Simulation summary

Q: What does GGA-PBEsol give for TiAu5 (Cmmm) (remark: without LO-TO splitting)?
A: The highest-frequency Γ mode without LO–TO splitting is 205 cm⁻¹.

Task: estimate the GGA-PBEsol result for Hf2PtPd (Cmmm) (remark: doubtful: it relaxed to a cell whose proportions differ from the given one's by over 8%; without LO-TO splitting).
Answer: highest-frequency Γ mode without LO–TO splitting 152 cm⁻¹

Task: estimate the GGA-PBEsol result for ZrNiAs (P63/mmc) (remark: without LO-TO splitting).
Answer: highest-frequency Γ mode without LO–TO splitting 339 cm⁻¹

Q: What does GGA-PBEsol give for CdS (P63mc) (remark: without LO-TO splitting)?
A: The highest-frequency Γ mode without LO–TO splitting is 296 cm⁻¹.
As measured, CdS (F-43m) has a highest zone-centre phonon of 246 cm⁻¹ (film, 4.1 nm, 100 K, in situ resonant Raman).

Q: What does r2SCAN meta-GGA give for Ga4PAsSb2 (P-4m2) (constrained to the In4PAsSb2 lattice) (remark: without LO-TO splitting)?
A: The highest-frequency Γ mode without LO–TO splitting is 259 cm⁻¹.

Q: What does HSE06 hybrid DFT give for CoSi (Pnma) (remark: without LO-TO splitting)?
A: The highest-frequency Γ mode without LO–TO splitting is 466 cm⁻¹.
Measurements on CoSi (B20 cubic, P213) find a highest zone-centre phonon of 423.4 cm⁻¹ (single crystal, 40 K, inelastic neutron scattering).

Q: What does PET-OMat-S (machine-learned potential) give for CuGeBi (F-43m) (remark: without LO-TO splitting)?
A: The highest-frequency Γ mode without LO–TO splitting is 124 cm⁻¹.

Q: What does MACE-MPA-0 (machine-learned potential) give for CoNi3 (R-3m) (+0.8% biaxial strain in the (0001) plane) (remark: without LO-TO splitting)?
A: The highest-frequency Γ mode without LO–TO splitting is 270 cm⁻¹.

Q: What does HSE06+D3(BJ) give for BaBi2O4 (C2/m) (remark: without LO-TO splitting)?
A: The highest-frequency Γ mode without LO–TO splitting is 685 cm⁻¹.

Q: What does HSE06+D3(BJ) give for Al4S4TeSe (Cm) ((100) in-plane biaxial strain of -4.5%, no out-of-plane cell relaxation) (remark: without LO-TO splitting)?
A: The highest-frequency Γ mode without LO–TO splitting is 561 cm⁻¹.

Q: What does PET-MAD-S 1.6 (machine-learned potential) give for CsBr2 (C2/m) (remark: without LO-TO splitting)?
A: The highest-frequency Γ mode without LO–TO splitting is 229 cm⁻¹.

Task: estimate the PET-OMat-S (machine-learned potential) result for Ni3S (Cmcm) (remark: without LO-TO splitting).
Answer: highest-frequency Γ mode without LO–TO splitting 423 cm⁻¹

Task: estimate the HSE06 hybrid DFT result for MgZn2In2Se6 (P1) (+1% equibiaxial strain in (100)) (remark: without LO-TO splitting).
Answer: highest-frequency Γ mode without LO–TO splitting 309 cm⁻¹

Task: estimate the HISS result for TiS2 (P42/mnm) (6 GPa) (remark: without LO-TO splitting).
Answer: highest-frequency Γ mode without LO–TO splitting 460 cm⁻¹

Q: What does r2SCAN+D3(BJ) give for BaZnAsI (R-3m) (remark: without LO-TO splitting)?
A: The highest-frequency Γ mode without LO–TO splitting is 209 cm⁻¹.

Q: What does HSE12s give for Y3Au2Ga (P4/mmm) (remark: without LO-TO splitting)?
A: The highest-frequency Γ mode without LO–TO splitting is 173 cm⁻¹.

Task: estimate the GGA-PBEsol result for Zr3Co4Ge4 (Immm) (remark: without LO-TO splitting).
Answer: highest-frequency Γ mode without LO–TO splitting 306 cm⁻¹

Task: estimate the PET-OMAD-S (machine-learned potential) result for InGa4Sb5 (R3m) (6 GPa) (remark: without LO-TO splitting).
Answer: highest-frequency Γ mode without LO–TO splitting 242 cm⁻¹

Task: estimate the r2SCAN meta-GGA result for RhPb2 (Fm-3m) (remark: without LO-TO splitting).
Answer: highest-frequency Γ mode without LO–TO splitting 124 cm⁻¹

Task: estimate the PET-OMat-S (machine-learned potential) result for Mo2MnVPt4 (Cmmm) (remark: without LO-TO splitting).
Answer: highest-frequency Γ mode without LO–TO splitting 233 cm⁻¹

Q: What does rev-vdW-DF2 give for MgTe (R-3m) (remark: without LO-TO splitting)?
A: The highest-frequency Γ mode without LO–TO splitting is 250 cm⁻¹.

Task: estimate the MACE-MPA-0 (machine-learned potential) result for In4P3Sb (P3m1) (remark: without LO-TO splitting).
Answer: highest-frequency Γ mode without LO–TO splitting 322 cm⁻¹

Q: What does PET-OMat-S (machine-learned potential) give for MnOsAl (P4/nmm) (+2% uniaxial deformation along [100]) (remark: without LO-TO splitting)?
A: The highest-frequency Γ mode without LO–TO splitting is 362 cm⁻¹.

Q: What does GGA-PBEsol give for Ag2HgSiSTe3 (Cm) (remark: without LO-TO splitting)?
A: The highest-frequency Γ mode without LO–TO splitting is 496 cm⁻¹.